Computed values

## orthorhombic CdZnSiO4 in I212121, no. 24
a learned potential, which relaxed it where DFT didn't results
volume, as a learned potential alone relaxes it: 12.30 Å³ per atom
formation energy, as a learned potential alone relaxes it: -2.266 eV per atom
energy above rivals, as a learned potential alone relaxes it: 39 meV per atom

## aphthitalite (tripotassium sodium disulfate)
r²SCAN results
density: 2.73 g/cm³
energy above competing phases: -4 meV/atom
cohesive energy: 4.34 eV/atom
lab value: density = 2.7 g/cm³ (glaserite (aphthitalite))

## Pt5AgP in P4/mmm, (001) surface
r²SCAN results
work function: 5.5 eV

## hexagonal ReSiB2P3 in P63mc, no. 186, (20-21) facet
r²SCAN results
remark: may be polar
surface energy: 2.2 J/m²

## rhombohedral lithium beryllium aluminum oxide LiBe2AlO4 in R-3m, no. 166
r²SCAN results
density: 3.22 g/cm³
energy above competing phases: 35 meV/atom
cohesive energy: 5.95 eV/atom

## trigonal CuGeI3 in P-3m1, no. 164
r2SCAN+rVV10 results
density: 5.42 g/cm³
cohesive energy: 2.77 eV/atom

## orthorhombic titanium(III) oxybromide in Pmmn, no. 59
HSE06+D3 results
volume: 18 Å³ per atom
lab value: TiOBr (P21/m): volume = 18.60 Å³/atom (18 K, diffraction)

## cubic intermetallic LuIr3 in Pm-3m, no. 221, (221) facet
GGA-PBE results
surface energy: 1.9 J/m²

## Si: silicon with 2 Pd and 1 H added, in charge state +1, structure 0c51c2
Our DFT code (PBEsol) results
energy from the start: -0.77 eV

## Li2RaBaH6 in P4/mmm
HSE results
calculated band gap: 3.3 eV

## rhombohedral lithium aluminium oxide in R-3m, no. 166
an optimally tuned hybrid results
calculated band gap: 9.9 eV

## cubic intermetallic Zr2TcCo in Fm-3m, no. 225
r²SCAN results
energy of formation: -0.4 eV per atom

## rhombohedral intermetallic La2Ir3Al in R-3m, no. 166, (10-11) facet
GGA-PBE results
surface energy: 1.3 J/m²

## monoclinic Pb3Cu2Si2S8 in C2, no. 5
r2SCAN+rVV10 results
volume: 23 Å³ per atom

## cubic lanthanum tin nitride La3SnN in Pm-3m, no. 221, (110) facet
r2SCAN+rVV10 results
work function: 2.4 eV

## tetragonal intermetallic La5Tl3 in I4/mcm, no. 140, (211) facet
GGA-PBE results
work function: 2.7 eV

## monoclinic cesium rubidium lithium oxide CsRbLi2O2 in C2/m, no. 12
optB86b-vdW results
density: 4.11 g/cm³
energy above competing phases: 20 meV/atom

## Al2O3: α-Al2O3 with 1 Hf, 2 O and 1 H added, and 1 Al removed, in charge state +2, structure 98ca46
Our DFT code (PBEsol) results
energy from the start: 0.77 eV

## Cl|Ge5|NC at −2% strain with 25×10¹² electrons per cm²
Quantum ESPRESSO (PBE, charged gate) results
Stark shift of the gap: -13 meV
gate voltage: 0.980 V
capacitance-equivalent thickness: 1.49 nm

## hexagonal KCdPO4 in P63, no. 173
r²SCAN results
volume: 16 Å³ per atom

## RbSc(HPO3)2 in P-3m1
r²SCAN results
density: 2.58 g/cm³
energy above competing phases: 16 meV/atom
cohesive energy: 5.09 eV/atom

## rhombohedral strontium zirconium titanium oxide Sr5ZrTi4O15 in R-3m, no. 166
r2SCAN+rVV10 results
volume: 12 Å³ per atom

## NiRhSb2Te2 in P-1
GGA-PBEsol results
net moment: 0.0 μB per atom

## cubic beryllium rhodium oxide BeRh2O4 in Fd-3m, no. 227, (211) facet
r²SCAN results
surface energy: 1.8 J/m²